Within DFT (LDA), 2H-TaS2 is found to have an electronic DOS in a window of about ±0.2 eV centered on the Fermi energy of 0.793 states/eV per atom.
Within mBJ, RhAuO2 [R-3m] is found to have a reciprocal of the direction-averaged inverse hole effective mass of 2.402 m0 and a median energy of optical excitations of 4.350 eV.
Within MACE-MPA-0 (machine-learned potential), Co4Pt5Cu [P4/mmm] (+3% biaxial strain in the (001) plane) is found to have a strain-induced change in total energy of 18.62 meV per atom and a mean in-plane normal stress in the tension-positive convention of 6.867 GPa.
Within hybrid DFT (HSE06), CrTiWC3 [P3m1] is found to have a computed band gap Eg of 0.0 eV.
Within rVV10, C2H6Hg2O6S2 [C2/c] is found to have a conduction-band effective mass of 0.61 m0.
Within hybrid DFT (HSE06), Cd2AgCu3Si2Se8 [C2] is found to have a density of 5.356 g/cm^3, a mean nearest-neighbor separation of 2.388 angstrom, an a of 8.184 angstrom, a cell length b of 11.21 angstrom, a lattice parameter c of 8.188 angstrom and a lattice angle β of the conventional cell of 90.03 °.
Se2Br [C2/m] was studied in r2SCAN+D3(BJ), where its computed min. direct gap equals 1.149 eV.
Within PBEsol+DMFT, ReVMo2Te8 [Imm2] ((010) biaxial strain, ε = -2%) is found to have a largest local d moment surviving at long times in the paramagnet of 0.000 μ_B and an instantaneous d-shell moment (maximum over sites) of 1.903 μ_B.
Al2Cr3HfC2 [P3m1] was studied in DFT (r2SCAN), where its computed band gap Eg equals 0.0 eV.
Within PET-OMat-S (machine-learned potential), PdCr2Te6 [P-31m] (at 8 GPa) is found to have a V/N of 23 Å³/atom.
ordered MnSe0.75S0.25 [P-43m] was studied in DFT (LDA) (remark: not the ground state), where its total magnetic moment per atom equals 2.4 Bohr magnetons per atom.
Within TASK, C6H8Bi8S8 [C2/m] (at 3 GPa) (remark: doubtful: the cells may differ in a second way, such as a distortion that only some of them made, so their differences needn't come from the stated change) is found to have an electronic DOS in a window of about ±0.4 eV centered on the Fermi energy of 0.221 states/eV per atom.
Within DFT (r2SCAN), TlCs2Cl5 [I4mm] (-1.5% uniaxial deformation along [110]) is found to have a V/N of 37 Å³/atom. Measurements on unstrained TlCs2Cl5 (Pnma) find a volume of 32.49 Å³/atom (diffraction).
Within vdW-DF-cx, L12 Pd3Fe [Pm-3m] (non-spin-polarized) is found to have an electronic DOS in a window of about ±0.4 eV centered on the Fermi energy of 2.200 states/eV per atom and an energy difference E − E(FM start) of 1332 meV per Fe atom.
GaLuO3 [C2/m] was studied in HSE06@PBE, where its computed min. direct gap equals 5.100 eV.
Within PET-OMAD-S (machine-learned potential), TiSc8P6 [R-3] (at 1.5 GPa) is found to have a V/N of 19 Å³/atom.